First-principles data

| crystal | symmetry | case | functional | calculated band gap E$_{g}$ [eV] | observed |
|---|---|---|---|---|---|
| Mn5Fe | P-62m | +3.38% shear strain between [11-20] and [1-100] | optB88-vdW | 0.00 | - |
| Sr4NiPtZn2N2 | I4/mmm | - | AM05 | 0.00 | - |
| Y$_{4}$C$_{2}$SbAs | P-6m2 | - | MS-PBEl | 0.00 | - |
| LiRh$_{6}$Si$_{4}$ | P-6m2 | - | HSE06 | 0.00 | - |
| HfZrTiSe$_{6}$ | P312 | - | r2SCAN | 0.33 | - |
| MoW$_{3}$O$_{12}$ | Pm | ε$_{biax}$ = -0.8% in the (001) plane | HLE17 | 1.63 | - |
| Sn$_{3}$Ge$_{2}$Pb | I-4m2 | - | mBEEF | 0.00 | - |
| Al$_{2}$C | P-3m1 | constrained to the Al$_{2}$B lattice | HSE06 | 0.00 | - |
| Mg$_{5}$CdSe$_{6}$ | Cm | - | optB88-vdW | 2.15 | - |
| Sr$_{2}$Ag | Pnnm | external pressure of 1 GPa | HSE06 | 0.00 | - |
| WMoTe$_{4}$ | P-6m2 | - | PBEsol+DMFT | 0.77 | - |
| Hf$_{2}$SnS$_{3}$Se$_{3}$ | R3 | - | DD-PBE0+SOC | 0.70 | - |
| rock-salt GaN | Fm-3m | -3% biaxial strain in the (111) plane | DSH | 2.72 | unstrained GaN (wurtzite, P63mc): band gap 3.4 eV (optical) |
| Pb$_{6}$S$_{2}$Se$_{3}$Te | P2/m | - | r2SCAN | 0.63 | - |
| Na$_{2}$Li$_{2}$TiO$_{4}$ | C2/m | - | LDA | 2.57 | - |
| YSc$_{2}$InN$_{4}$ | P4mm | ε$_{biax}$ = +2.25% in the (001) plane | PBE0 | 2.21 | - |